Computed values

titanium niobium nitride (TiNbN₂) in P6₃/mmc, No. 194, start: r²SCAN
functional: G0W0 from r2SCAN
lifetime of electrons at 2 eV by G0W0: 2.2 fs
inelastic mean free path of electrons at 2 eV by G0W0: 0.6 nm
lifetime of holes at 2 eV by G0W0: 8.6 fs
inelastic mean free path of holes at 2 eV by G0W0: 3.5 nm
inelastic mean free path of electrons at 5 eV by G0W0: 0.3 nm

Pb₃(AsO₄)₂ in P2₁/c, No. 14
functional: DFT-HSE06
calculated least direct gap: 4.74 eV

mercury cadmium zinc selenide (HgCd₂ZnSe₄) in I4̄, No. 82
functional: r2SCAN+rVV10
bulk modulus: 57 GPa

ZnGaGeN₃ in C222₁, No. 20
functional: DFT-HSE06
calculated band gap: 2.9 eV
expt.: ZnGaGeN3 (alloy, P63mc): band gap 3.03 eV (diffuse reflectance)